compound	symmetry	case	functional	remark	result	lab value
La6Rh10Pt2Ga3As9	P2	far pair	optB88-vdW	-	mean density of states in a window of roughly ±0.4 eV centred on EF 0.678 states/eV per atom	-
L10 NbIr	-	tungsten on the iridium site, 1 in 16	rMS-RPBEl	-	mean density of states in a window of roughly ±0.4 eV centred on EF 0.757 states/eV per atom	-
ScZrP2	R-3m, no. 166	neutral scandium vacancy, 52-atom cell, from the pure elements	PET-MAD-S 1.6 (machine-learned potential)	-	formation energy 3.4 eV	-
Fe3Pt (100)	I4/mmm, no. 139	3.7 Å film	DFT (PBEsol)	-	mean density of states in a window of roughly ±0.2 eV centred on EF 1.159 states/eV per atom; spin polarization near the Fermi level -62.89 %; maximum site-projected spin moment 2.940 μ_B	-
WPtAu	P4/nmm	(101) surface, 8.1 Å film	optB88-vdW	doubtful: it includes the strain energy of another functional's geometry	surface formation energy 2.0 J m⁻²	-
BaSrAl4O8	Imm2	-	DFT (r2SCAN)	-	cell length a 8.349 Å; b 9.114 Å; c 5.086 Å	-
Pd3Sb2	Ibam	neutral Sb vacancy, 30-atom cell	HSEsol	-	mean density of states in a window of roughly ±0.4 eV centred on EF 0.338 states/eV per atom	-
Cu2In2Sb	C2/m	Li substituting for Cu, 1 in 12	PET-OMat-S (machine-learned potential)	-	substitution energy E_sub -0.7 eV	-
Ta3In	Pm-3n, no. 223	magnesium on the indium site, 1 in 8	DFT (r2SCAN)	-	cell length a 5.293 Å; mean distance between the dopant and its 12 nearest neighbours 2.929 Å; relative variation of the volume per atom -0.276 %	-
PdAuIn	R-3m	(11-20) surface, 8.8 Å film	DFT-LDA	-	mean density of states in a window of roughly ±0.2 eV centred on EF 0.352 states/eV per atom	-
CoHfF6	R-3, no. 148	-	DFT (r2SCAN)	-	maximum site-projected spin moment 2.714 μ_B	-
Sr2Zn5Sn3	P4mm, no. 99	neutral strontium vacancy (next to 4 Sn and 12 Zn), 30-atom cell	hybrid DFT (HSE06)	-	mean density of states in a window of roughly ±0.4 eV centred on EF 0.260 states/eV per atom	-
Y2ScZn (110)	P4mm, no. 99	4.8 Å film	hybrid DFT (HSE06)	doubtful: it includes the strain energy of another functional's geometry	surface formation energy 1.0 J m⁻²	-
GeSn2C3	P1, no. 1	-	hybrid DFT (HSE06)	-	calculated energy gap 0.0 eV	-
MnIr2Al4 (0001)	R-3m, no. 166	20.1 Å film	PBEsol+DMFT	-	largest local d moment surviving at long times in the paramagnet 3.141 μ_B; maximum equal-time d-shell moment 3.353 μ_B	-
Ca2Pd6As3	P31m, no. 157	cadmium on the calcium site, 1 in 6	DFT (PBEsol)	-	substitution energy E_sub 2.7 eV	-
SrY4Se5 (100)	C2/m, no. 12	11.8 Å film	r2SCAN+SOC	doubtful: it includes the strain energy of another functional's geometry	surface formation energy 0.9 J m⁻²	-
VMoFe2 (110)	P4/mmm, no. 123	5.8 Å film	DFT (r2SCAN)	doubtful	work function Φ 4.6 eV	-
aluminum	-	slab model of the (0001) surface, about 14 Å thick	DFT-LDA	-	work function Φ 4.2 eV	-
Zr3Pd3Zn2Al	Amm2, no. 38	neutral palladium self-interstitial, 27-atom cell	DFT (PBEsol)	doubtful: it relaxed to a cell whose proportions differ from the given one's by over 8%	mean density of states in a window of roughly ±0.4 eV centred on EF 0.616 states/eV per atom	-
YGaAl2N4	Pm, no. 6	lead on the gallium site, 1 in 4	PET-OMat-S (machine-learned potential)	-	substitution energy E_sub 3.5 eV	-
Ti2ZnN MAX phase	-	bismuth on the titanium site, 25% Bi	DFT-LDA	-	mean density of states in a window of roughly ±0.4 eV centred on EF 0.482 states/eV per atom	-
Ruddlesden–Popper Sr3Ti2O7	I4/mmm	Mg substituting for Ti, 1 in 8	B3PW91	-	calculated largest Eg near the Fermi energy 2.139 eV; net μ_spin per cell 2 μ_B; maximum site-projected spin moment 0.395 μ_B	undoped Sr3Ti2O7 (I4/mmm): band gap = 3.14 eV (powder, UV-visible diffuse reflectance)
ScGeSb3Te7	P3m1, no. 156	bismuth on the tellurium site (site 6 of 7), 1 in 28	r2SCAN+rVV10	-	calculated largest Eg near the Fermi energy 0.241 eV; calculated HOMO-LUMO energy gap ΔEHL 0.000 eV	-